Computed values

At the MACE-MPA-0 (machine-learned potential) level, aluminum indium antimonide (AlInSb2) (space group P-4m2, no. 115) shows a mean atomic volume of 32.8 Å3/atom. At the PBE+D3 level, InGaAsP (space group Pmc21, no. 26) shows a mean atomic volume of 24.7 Å3/atom. At the PW91 level, Mg3CdO4 (space group Pm) shows a mean atomic volume of 13.5 Å3/atom. At the GGA-PBE level, B4AlSb5 (space group Imm2, no. 44) shows a mean atomic volume of 20.5 Å3/atom. At the PET-MAD-S 1.6+D3(BJ) (machine-learned potential) level, calcium magnesium fluoride (CaMgF4) (space group Pmmn, no. 59) shows a mean atomic volume of 11.6 Å3/atom. According to PET-MAD-S 1.6 (machine-learned potential), In3Ga3B2N8 (space group Cm) has a mean atomic volume of 11.8 Å3/atom. According to r²SCAN, magnesium zinc oxide (MgZnO2) (space group R3m, no. 160) has a mean atomic volume of 11.8 Å3/atom. At the rev-vdW-DF2 level, 3R-tungsten(IV) sulfide (space group R3m, no. 160) shows a mean atomic volume of 18.0 Å3/atom. As measured, it has a volume of 17.74 Å³/atom (diffraction). At the MACE-MPA-0 (machine-learned potential) level, the Mn-Zn compound MnZn (space group Pm-3m, no. 221) shows a mean atomic volume of 13.7 Å3/atom. Measurements on it find a volume of 14.47 Å³/atom (diffraction). According to RPBE, Ga3Sc2AlP3N3 (space group Cm, no. 8) has a mean atomic volume of 17.0 Å3/atom. At the PET-OMAD-S (machine-learned potential) level, TaMoCN (space group P-6m2) shows a mean atomic volume of 12.1 Å3/atom. According to LDA, Ga6As3PN2 (space group P1) has a mean atomic volume of 17.5 Å3/atom. According to GGA-PBE, Ir3Al4 (space group C2/m) has a mean atomic volume of 17.4 Å3/atom. According to PET-OMat-S (machine-learned potential), RbC8 (rubidium graphite) (space group P6/mmm, no. 191) has a mean atomic volume of 13.9 Å3/atom. At the r2SCAN+D3(BJ) level, 3C-carborundum (space group F-43m, no. 216) shows a mean atomic volume of 10.3 Å3/atom. Measurements on SiC (F-43m) find a volume of 10.35 Å³/atom (diffraction). According to MACE-MPA-0 (machine-learned potential), geikielite (MgTiO3) (space group R-3) has a mean atomic volume of 10.6 Å3/atom. Experiment gives MgTiO3 (R-3) a volume of 10.26 Å³/atom (diffraction). At the GGA-PBE level, Al2ScGaO6 (space group Cm) shows a mean atomic volume of 10.3 Å3/atom. At the PET-OMAD-S (machine-learned potential) level, InAlNSb (space group P3m1) shows a mean atomic volume of 21.4 Å3/atom. At the SevenNet-0 (machine-learned potential) level, potassium thallium titanium fluoride (KTlTiF6) (space group P3m1, no. 156) shows a mean atomic volume of 16.7 Å3/atom. At the PBE+D3(BJ) level, tantalum molybdenum sulfide (TaMoS4) (space group Cm, no. 8) shows a mean atomic volume of 17.8 Å3/atom. According to GGA-PBEsol, cesium potassium gallium chloride (CsK2GaCl6) (space group Fm-3m, no. 225) has a mean atomic volume of 33.1 Å3/atom. According to PET-OMat-S (machine-learned potential), scotlandite (lead sulphite) has a mean atomic volume of 15.4 Å3/atom. Experimentally, it has a volume of 14.77 Å³/atom (diffraction). According to MACE-MPA-0 (machine-learned potential), tetragonal strontium titanium trioxide (space group I4/mcm, no. 140) has a mean atomic volume of 12.2 Å3/atom. In the lab, it shows a volume of 11.84 Å³/atom (diffraction). At the PBE+D3(BJ) level, WSTe (space group R3m, no. 160) shows a mean atomic volume of 20.2 Å3/atom. According to SevenNet-0 (machine-learned potential), the Ca-Be-Ti-Pb compound CaBeTiPb2 (space group P4/nmm, no. 129) has a mean atomic volume of 23.3 Å3/atom. At the GFN1-xTB (tight binding) level, SnGe2Si7 (space group P1, no. 1) shows a mean atomic volume of 23.3 Å3/atom. According to PW91, Pt (platinum) (space group Fm-3m, no. 225) has a mean atomic volume of 15.8 Å3/atom. Experimentally, it has a volume of 15.09 Å³/atom (diffraction). According to r²SCAN, the Mo-Ru compound MoRu3 (space group P63/mmc, no. 194) has a mean atomic volume of 14.0 Å3/atom. According to GGA-PBE, cobalt nickel silicide (CoNiSi4) (space group R-3m, no. 166) has a mean atomic volume of 13.0 Å3/atom. At the GGA-PBEsol level, indium copper oxide (InCu3O2) (space group R-3m, no. 166) shows a mean atomic volume of 15.2 Å3/atom. At the MACE-MPA-0 (machine-learned potential) level, Mg5ZnO6 (space group P31m) shows a mean atomic volume of 12.2 Å3/atom. At the MACE-MPA-0 (machine-learned potential) level, Ni6Ge2P (space group P-62m) shows a mean atomic volume of 11.8 Å3/atom.